Simulation summary

MACE-MPA-0+D3(BJ) (machine-learned potential) gives MgGeN2 (P3m1) (-2.25% biaxial strain in the (0001) plane) a V/N of 12 Å^3/atom.
rev-vdW-DF2 predicts that rhombohedral MoSTe (R3m, no. 160) ((0001) plane strained biaxially by -2.4%) has a V/N of 21 Å^3/atom.
DFT (PBE) gives orthorhombic MnFePtPd intermetallic (Pmmm, no. 47) (under an applied pressure of 2.5 GPa) a magnetic moment per atom of 0.0 μB per atom.
r2SCAN meta-GGA gives monoclinic Sc$_5$Al$_2$As$_7$ (scandium aluminum arsenide) (C2/m, no. 12) a V/N of 20 Å^3/atom.
Experiment gives AuBr (P42/ncm) a volume of 28.02 Å³/atom (diffraction). PBE+D3 gives tetragonal AuBr (gold monobromide) (P4$_2$/ncm, no. 138) a V/N of 28 Å^3/atom.
PBE0 predicts that InB3P4 (P-43m) has a calculated direct gap E$_g$,dir of 1.418 eV.
DFT (PBEsol) gives rhombohedral Au$_3$AsS$_3$ (R3c, no. 161) a static ε$_r$ of 14.
DFT (PBE) predicts that hexagonal ordered Ta$_{0.5}$Nb$_{0.5}$Co$_2$ (P$\bar{6}$m2, no. 187) has a DOS within ~0.4 eV of E$_F$ of 1.476 states/eV per atom, a spin polarization ratio near the Fermi energy of -8.77 % and a largest local magnetic moment (spin contribution) of 0.770 μ_B.
DFT (PBE) predicts that hexagonal W$_5$MoN$_6$ (tungsten molybdenum nitride) (P$\bar{6}$m2, no. 187) ((0001) plane strained biaxially by +1.5%) has a DOS within ~0.4 eV of E$_F$ of 0.562 states/eV per atom, an E(ε) − E(0) of 8.963 meV per atom and a direction-averaged in-plane stress σ$_{ip}$ (positive for tension) of 9.158 GPa.
MACE-MPA-0 (machine-learned potential) predicts that rhombohedral ScBiAl$_2$O$_6$ (scandium bismuth aluminum oxide) (R3, no. 146) (ε_[0001] = +1.6%, uniaxial) has an E(ε) − E(0) of 1.629 meV per atom and a uniaxial stress σ (positive in tension) of 3.023 GPa.
r2SCAN meta-GGA gives orthorhombic GeSi$_2$O$_6$ (C222, no. 21) (ε_[001] = +0.5%, uniaxial) a CBM effective mass of 0.54 m_e.
DFT (PBEsol) predicts that monoclinic Ag$_4$CuNiSn$_2$ intermetallic (Pm, no. 6) (-3.6% (010) biaxial strain, out-of-plane dimension fixed) has a mean nearest-neighbour distance of 2.710 angstrom, a shortest Sn nearest-neighbour distance of 2.690 angstrom and a maximum distance from Sn to its first-shell neighbors of 2.892 angstrom.
DFT (PBE) gives cubic CsLiTa$_2$O$_6$ (cesium lithium tantalum oxide) (Fm$\bar{3}$m, no. 225) (remark: doubtful) a hole effective mass (harmonic mean over directions) of 1.531 m_e.
DFT (PBE) predicts that trigonal Cu$_2$Al$_3$ intermetallic (P$\bar{3}$m1, no. 164) ((0001) plane strained biaxially by +0.8%) has a V/N of 15 Å^3/atom.
DFT-LDA gives orthorhombic NiCdSn$_8$ intermetallic (C222, no. 21) a DOS within ~0.2 eV of E$_F$ of 0.478 states/eV per atom.
Measurements on AgCl (Fm-3m) find a highest zone-centre phonon of 105 cm⁻¹ (290 K, far-infrared reflection). PBE+D3 gives rock-salt AgCl (Fm-3m) (remark: doubtful; without LO-TO splitting) a highest optical phonon frequency at Γ of 102 cm⁻¹.
DFT (PBEsol) predicts that orthorhombic NaLaZr$_2$O$_6$ (sodium lanthanum zirconium oxide) (Pmma, no. 51) (33% unlike-species pairs, Pmma ordering) has an E − E(Imm2 ordering) of -26.25 meV per atom.
PBE+D3(BJ) predicts that WMoS4 (Pm) (-1% biaxial strain in the (001) plane) has a wavenumber of the lowest-lying optical phonon at the Brillouin zone centre (negative if imaginary) of 152.4 cm⁻¹, an average ε$_∞$ of 12.24 and a long-wavelength index of refraction (isotropic average) of 3.499.
DFT (PBEsol) gives monoclinic ordered Si$_{0.5}$Ge$_{2.5}$N$_4$ (Pm, no. 6) (ε_[010] = -1.5%, uniaxial) a maximum distance from Ge to its first-shell neighbors of 1.872 angstrom and an average lateral strain of 0.305 %.
DFT (PBE) gives TiTa3NbC5 (Imm2) (-0.75% uniaxial strain along [001]) a DOS within ~0.2 eV of E$_F$ of 0.309 states/eV per atom, an E(ε) − E(0) of 0.998 meV per atom and a uniaxial stress σ (positive in tension) of -3.737 GPa.
WC gives CuInNF (P3m1) a V/N of 15 Å^3/atom.
DFT (PBEsol) gives orthorhombic TiFeO$_4$ (titanium iron oxide) (C222, no. 21) (ε_[110] = +0.75%, uniaxial) a lattice constant a of 5.204 angstrom, a b-axis lattice constant of 9.464 angstrom, a lattice constant c of 5.256 angstrom, a calculated density of 4.303 g/cm³, a mean nearest-neighbour distance of 1.885 angstrom and a shortest Ti nearest-neighbour distance of 1.912 angstrom.
DFT-LDA predicts that alpha-bismuth fluoride has a calculated direct gap E$_g$,dir of 3.944 eV.
PET-MAD-S 1.6 (machine-learned potential) predicts that tetragonal ordered Hf$_{0.75}$Ti$_{0.25}$C (P4/mmm, no. 123) (remark: without LO-TO splitting) has a highest optical phonon frequency at Γ of 693 cm⁻¹.